Y5NiAu4 in P4/mmm, (110) surface, 5.0 Å film / HSE06 / DOS within ~0.2 eV of EF: 0.797 states/eV per atom
hafnium zirconium vanadium sulfide HfZrVS6 in R3, no. 146 / LDA (remark: doubtful: it includes the strain energy of another functional's geometry) / E_form: -1.38 eV atom⁻¹
cadmium germanium phosphide (CdGeP2) in Cm, no. 8 / PBEsol / mean atomic volume: 22.8 Å³/atom; vs experimental value: CdGeP2 (I-42d): volume 22.15 Å³/atom (diffraction)
nickel silicide Ni3Si4 in C2/m, no. 12 / PBEsol / mean atomic volume: 12.7 Å³/atom
InAl5 in P4/mmm / MS-PBEl / DOS within ~0.4 eV of EF: 0.442 states/eV per atom
In5Ga2P3Sb4 in Cm, neutral Ga vacancy (site 2 of 2), 42-atom cell / r²SCAN / mean radial displacement of the defect's first coordination shell (positive outward): -0.502 Å / maximum host-atom displacement Δr_max: 2.166 Å
isokite (MgCaPO4F), neutral P vacancy, 48 atoms per supercell, pure elements as reference / PBEsol / formation enthalpy: 12.68 eV
lutetium sulfide LuS2 in C2/m, no. 12 / HSE06 / conduction-band effective mass: 0.40 m_e
titanium rhodium zinc germanide TiRh4Zn2Ge in P4/mmm, no. 123, neutral Ti-on-Rh antisite defect, periodic cell with 32 atoms / rev-vdW-DF2 / DOS within ~0.4 eV of EF: 0.458 states/eV per atom
zirconium lead phosphide Zr5Pb3P in P63/mcm, no. 193 / r²SCAN / lattice constant a: 8.683 Å / c: 6.048 Å
W-Ni-Ir-Co compound W4NiIr5Co6 in Cmc21, no. 36, two solute atoms far from each other / r2SCAN+rVV10 / DOS within ~0.4 eV of EF: 0.548 states/eV per atom / spin polarization near EF: 9.67 % / total magnetic moment per cell: 12.67 μB / largest atomic spin magnetic moment: 1.467 μB
potassium samarium palladium oxide KSmPdO3 in C2/m, no. 12, (100)-oriented surface, 6.3 Å slab / HSE06 / calculated electronic band gap: 2.42 eV
Ba2InO3Cl in P4/nmm, (100) surface, 4.2 Å film / r²SCAN / electron affinity (EA): 2.91 eV
cesium potassium iodide Cs2KI3, (11-20) surface slab, ≈10-Å-thick layer, film plane {110} in the underlying cubic frame, outermost Cs exchanged for Rb / HSEsol / electron affinity (EA): 1.62 eV
CuSr2Si2O7 in P-421m, no. 113, Cu-site In, site fraction 1/4 / r²SCAN / lattice constant a: 8.136 Å / c: 5.104 Å / average distance from the dopant site to its 4 nearest neighbors: 2.030 Å / volume change per atom: 1.367 %
Rb3LuP2O8 in P-3m1, neutral P vacancy, 42-atom cell / PBEsol / total magnetic moment per cell: 1 μB / largest atomic spin magnetic moment: 0.290 μB
Mg2NiS4 in Imma / MS2 / DOS within ~0.4 eV of EF: 0.390 states/eV per atom
W2TiMoSi4 in Pmm2, Zr substituting for W (site 3 of 4), 1 in 8 / r2SCAN+SOC / DOS within ~0.4 eV of EF: 0.452 states/eV per atom
Ra2MgSb2 in Ibam, neutral Sb interstitial, 30-atom cell, from the pure elements / PBEsol (remark: doubtful) / formation enthalpy: 1.64 eV
CaMg2Zn9 in C2/m, neutral Ca-on-Mg antisite, 36-atom cell / PBEsol / DOS within ~0.4 eV of EF: 0.297 states/eV per atom
GdLa2O3, (10-10) film, about 9 Å thick (on the ordered crystal's own axes), with Y for the outermost La / HSE06 / E_vac − EF: 3.39 eV
ordered AlAs0.4Sb0.6 in R3m, no. 160, (11-20)-oriented surface, 6.3 Å slab / SOGGA / electron affinity (EA): 4.95 eV
Mg-Hf-Ni compound MgHfNi4 in F-43m, no. 216, neutral Ni-on-Mg antisite defect, periodic cell with 24 atoms / r²SCAN / DOS within ~0.4 eV of EF: 0.733 states/eV per atom
chromium carbide Cr23C6 in Fm-3m, no. 225, Cr-site Pb (4-fold site), site fraction 1/23 / TPSS / DOS within ~0.4 eV of EF: 0.908 states/eV per atom